formula & space group & case & method & remark & result & measured \\
\hline
Sn4PtTe10 & P-3m1 & - & rev-vdW-DF2 & - & formation energy -0.18 eV/atom & - \\
MoWTaP3 & Amm2 & +2.4% strain along [100], no Poisson relaxation & GGA-PBE & - & average DOS within approximately ±0.2 eV of the Fermi level 0.462 states/eV per atom; E(ε) − E(0) 11.79 meV per atom; σ (uniaxial, tension positive) 10.12 GPa & - \\
ordered NaCl0.75Br0.25 & I4/mmm & (100)-plane biaxial strain: +1.5%, cell clamped out of plane & PW91 & - & theoretical minimum direct band gap 4.625 eV & - \\
ordered CdS0.5Se0.5 & P4/mmm & - & SevenNet-l3i5 (machine-learned potential) & - & B0 67 GPa & - \\
Ga10Co2HfSr & Pmmm & - & DFT-LDA & - & formation energy -0.38 eV/atom & - \\
ordered W0.25Mo0.75SeTe & Pm & (001) plane strained biaxially by +2.25% & HSEsol & - & theoretical energy band gap 0.91 eV & - \\
ordered Sn1.5Ge1.5N4 & R-3m & (0001) plane strained biaxially by +2.25% & GGA-PBEsol & - & E(ε) − E(0) 15.69 meV per atom; avg. in-plane stress (+ = tension) 9.498 GPa & - \\
Ni2InLaO6 & R3 & - & WC & - & average DOS within approximately ±0.2 eV of the Fermi level 0.377 states/eV per atom; spin polarisation of the electronic states near the Fermi level -15.91 %; highest spin magnetic moment among all atomic sites 0.357 μ_B & - \\
AgCu2Br3 & I-4m2 & - & GGA-PBEsol & - & volume per atom 23.8 Å^3/atom & - \\
ordered Sc0.5Al0.5N & P4/mmm & (100) plane strained biaxially by -1.5% & GGA-PBE & - & electron effective mass 0.23 m_0 & - \\
ordered SnCd0.5Zn0.5O2 & P4/mmm & - & DFT-LDA & - & lowest zone-centre optic mode frequency (negative when imaginary) -258.8 cm⁻¹ & - \\
ordered Ga0.75Al0.25P0.875As0.125 & P3m1 & (0001)-plane biaxial strain: +2.25%, cell clamped out of plane & r²SCAN & - & direction-averaged hole mass mh (harmonic mean) 0.320 m_0; E(ε) − E(0) 13.34 meV per atom; avg. in-plane stress (+ = tension) 4.475 GPa & - \\
Co5B2Si2 & P63/mmc & - & GGA-PBE & - & volume per atom 10.4 Å^3/atom & - \\
Zn5Cd2S6Se & R3m & - & SevenNet-l3i5 (machine-learned potential) & - & volume per atom 22.3 Å^3/atom & - \\
La2YAlO6 & P4/mmm & on the lattice of La2ScAlO6 & GGA-PBEsol & - & theoretical minimum direct band gap 1.326 eV & - \\
CePb2TaO6 & R3 & - & GGA-PBE & doubtful & highest spin magnetic moment among all atomic sites 0.862 μ_B & - \\
NaCl & P63mc & on the lattice of AgCl & PET-OMat-S (machine-learned potential) & - & lowest zone-centre optic mode frequency (negative when imaginary) 35.06 cm⁻¹ & - \\
ZrNb3WC5 & R3m & - & PET-MAD-S 1.6 (machine-learned potential) & - & elastic constant C44 199.4 GPa; Poisson's ratio νH in the Hill approximation 0.262; longitudinal sound velocity vl (polycrystalline) 7.415 km/s; transverse elastic wave velocity in the polycrystal 4.210 km/s; θD from elastic constants 619.1 K & - \\
AuAgBr2 & P3m1 & pressure: 1 GPa & PBE+D3(BJ) & - & volume change -3.900 % & - \\
LaAgOS (lanthanum silver oxysulfide) & I-4m2 & - & SevenNet-0 (machine-learned potential) & - & volume per atom 20.1 Å^3/atom & LaAgOS (P4/nmm): volume 18.74 Å³/atom (diffraction) \\
Ni3IrGeSi3 & Pm & - & r²SCAN & - & volume per atom 12.9 Å^3/atom & - \\
CrWTaP3 & P3m1 & at the lattice parameters of TaWMoP3 & DFT-LDA & - & theoretical energy band gap 0.00 eV & - \\
Sc2O3 (scandium oxide) & R-3c & - & GGA-PBE & - & formation energy -3.52 eV/atom & Sc2O3 (Ia-3): formation enthalpy -455.4 kcal/mol, or -3.95 eV/atom (298 K) \\
AlTh & Cmcm & - & AM05 & - & formation energy -0.28 eV/atom & - \\
In2S3 (indium sulfide) & R-3 & - & B3LYP & - & theoretical minimum direct band gap 2.041 eV & In2S3 (β, tetragonal, spinel type, I41/amd): smallest direct gap 2.03 eV \\
Co4YB & P6/mmm & - & LAK & - & average DOS within approximately ±0.4 eV of the Fermi level 0.712 states/eV per atom; spin polarisation of the electronic states near the Fermi level -54.26 %; highest spin magnetic moment among all atomic sites 2.001 μ_B & ordered moment 1.6 μB (for Co, the larger of two different cobalt moments) \\
SnVTi2Se8 & P-3m1 & (0001) plane strained biaxially by -1.2% & DFT-LDA & - & average DOS within approximately ±0.4 eV of the Fermi level 0.448 states/eV per atom; spin polarisation of the electronic states near the Fermi level 20.45 %; highest spin magnetic moment among all atomic sites 0.948 μ_B & - \\
MoSSe & - & freestanding sheet, uniaxial strain of +1.2% parallel to the shortest primitive vector & GFN1-xTB (tight binding) & - & lowest zone-centre optic mode frequency (negative when imaginary) 172.3 cm⁻¹ & - \\
ordered Ga0.5Al1.5O3 & R3 & -1% [0001] uniaxial strain & GGA-PBE & - & volume per atom 9.0 Å^3/atom & - \\
GaMo4Se8 & F-43m & (001) plane strained biaxially by -0.8% & PET-OMat-S (machine-learned potential) & - & E(ε) − E(0) 1.207 meV per atom; avg. in-plane stress (+ = tension) -1.167 GPa & - \\
NiSi & F-43m & - & BLYP & - & volume per atom 17.9 Å^3/atom & NiSi (Pnma): volume 12.09 Å³/atom (diffraction) \\
Be2CdGe2 & P4/nmm & - & WC & - & formation energy 0.24 eV/atom & - \\